- β-NaFeO2-type zinc germanium dinitride (100) surface, thickness t = 11.0 Å: HSE06@PBE calculated VBM–CBM gap 2.24 eV [expt.: bulk ZnGeN2 (Pna21): band gap 3.4 eV (direct)]
- AuPd2 (001) surface (Cmcm), thickness t = 4.0 Å: PBEsol DOS near EF (about ±0.2 eV) 1.349 states/eV per atom
- NbSe4W (Pmmn), neutral Li in an interstitial position (Li_i), supercell of 24 atoms: PBE+D3(BJ) largest displacement of a host atom 0.095 Å
- C54 titanium disilicide (001) surface, thickness t = 12.8 Å: PBEsol surface energy γ 2.15 J/m2
- CN2Ta3 (010) surface (Amm2), thickness t = 9.2 Å: PBE nearest-neighbor distance averaged over all atoms 2.055 Å, separation of the film's two opposite outermost atomic planes 8.254 Å, smallest interatomic separation 1.981 Å
- CoMnNi6 (P4/mmm), neutral Co-site vacancy (VCo), 32-atom supercell, elemental reference states: r2SCAN (remark: doubtful: it includes the strain energy of another functional's geometry) formation energy 1.34 eV
- ferroelectric LiTaO3 (R3c): SevenNet-0 (machine-learned potential) volume per atom 10.9 Å^3/atom [expt.: volume 10.57 Å³/atom (293 K, diffraction)]
- ordered W0.5Mo0.5STe (Cm): PET-OMAD-S+D3(BJ) (machine-learned potential) lowest zone-center optical phonon frequency (negative if imaginary) 135.9 cm^-1
- tungsten mononitride (P63/mmc), Nb on the W site (NbW) (site 2 of 2), 1 out of 16: r²SCAN+SOC DOS near EF (about ±0.4 eV) 0.308 states/eV per atom
- ordered AgAl0.5Ga0.5Se2 (I-4): MACE-MPA-0 (machine-learned potential) volume per atom 25.6 Å^3/atom
- Ta3Te4S2, sheet: LDA (remark: doubtful: it includes the strain energy of another functional's geometry) mixing enthalpy ΔH_mix with respect to TaS2 and TaTe2 in the same 2D structure 5.924 meV/atom
- TaN (P-62m), (10-10) surface, 16.5 Å film: PBE (remark: doubtful: it includes the strain energy of another functional's geometry) surface energy γ 2.70 J/m2
- CoMgO2 (Pmn21), neutral Co antisite on the Mg site (CoMg), supercell of 32 atoms: PBE (remark: not the ground state) net magnetic moment of the simulation cell (spin only) 27 μ_B, highest spin moment of any atom 2.366 μ_B
- rock-salt hafnium(IV) carbide (001) surface, thickness t = 9.3 Å: PBEsol surface energy γ 1.98 J/m2 [expt.: HfC (phase not stated): mean surface energy 1.825 J/m² (1773 K, multiphase equilibrium)]
- SnGeSe4 (P2/m), sheet, 1 layer: rev-vdW-DF2 valence band maximum below the vacuum level 5.94 eV
- ordered Ge0.25Si0.75 (110) surface (Pmma), slab thickness 4.1 Å, H-passivated: PBEsol electron affinity χ 3.14 eV